DFT results

Task: estimate the LDA result for NbSe₈TiV₂ (No. 35).
Answer: density of electronic states g(E) within roughly 0.4 eV on either side of the Fermi level 0.716 states/eV per atom, spin polarization near the Fermi level 2.84 % and largest atomic spin magnetic moment 0.139 Bohr magnetons

Task: estimate the PBE result for Mn₂Mo (No. 194).
Answer: density of electronic states g(E) within roughly 0.4 eV on either side of the Fermi level 1.273 states/eV per atom

Q: What does r2SCAN give for HfN₆Zr₅ (No. 12) (+1% (100) biaxial strain)?
A: The density of electronic states g(E) within roughly 0.4 eV on either side of the Fermi level is 0.299 states/eV per atom.

Q: What does PBE give for Br₆Cs₂GeHg (No. 123) (remark: doubtful)?
A: The density of electronic states g(E) within roughly 0.4 eV on either side of the Fermi level is 0.071 states/eV per atom.

Q: What does LDA give for dicalcium ruthenate (Ca₂RuO₄) (No. 64)?
A: The density of electronic states g(E) within roughly 0.4 eV on either side of the Fermi level is 0.475 states/eV per atom, the spin polarization near the Fermi level is -13.32 % and the largest atomic spin magnetic moment is 0.723 Bohr magnetons.
As measured, Ca2RuO4 (Pbca) has an ordered moment of 1.3 μB (for Ru, by neutron diffraction, on a powder).

Task: estimate the PBEsol result for AuCdGa₄ (No. 31) (remark: doubtful: the average over energy may be far from the value at the Fermi level itself, and can even change the other way).
Answer: density of electronic states g(E) within roughly 0.4 eV on either side of the Fermi level 0.326 states/eV per atom

Task: estimate the PBEsol result for O₄TiV (No. 47) (-0.5% (001) biaxial strain).
Answer: density of electronic states g(E) within roughly 0.4 eV on either side of the Fermi level 0.394 states/eV per atom, spin polarization near the Fermi level 86.27 % and largest atomic spin magnetic moment 0.986 Bohr magnetons

Task: estimate the PBE result for Bi₆Cd₈CsNa (No. 47) (+0.75% (001) biaxial strain).
Answer: density of electronic states g(E) within roughly 0.4 eV on either side of the Fermi level 0.288 states/eV per atom and average of the two in-plane principal stresses (tension taken as positive) 0.116 GPa

Task: estimate the PBE+D3(BJ) result for LaSn₂ (No. 64).
Answer: density of electronic states g(E) within roughly 0.4 eV on either side of the Fermi level 0.644 states/eV per atom

Q: What does PBEsol give for C₃Fe₁₇Sc₂ (No. 166) (uniaxial strain ε = +1.2% along [0001])?
A: The density of electronic states g(E) within roughly 0.4 eV on either side of the Fermi level is 1.048 states/eV per atom, the spin polarization near the Fermi level is -6.78 %, the largest atomic spin magnetic moment is 2.337 Bohr magnetons, the E(ε) − E(0) is 1.351 meV atom⁻¹ and the uniaxial stress (tension positive) is 3.227 GPa.

Q: What does PBEsol give for Ca2MgPbGe2 (I-4)?
A: The density of electronic states g(E) within roughly 0.4 eV on either side of the Fermi level is 0.333 states/eV per atom and the total energy minus that of the P4̄m2 configuration in which 100% of pairs are unlike is 51.71 meV atom⁻¹.

Q: What does PBE give for Al₁₀NbTa (No. 149) (+1.5% (0001) biaxial strain) (remark: doubtful)?
A: The density of electronic states g(E) within roughly 0.4 eV on either side of the Fermi level is 0.473 states/eV per atom.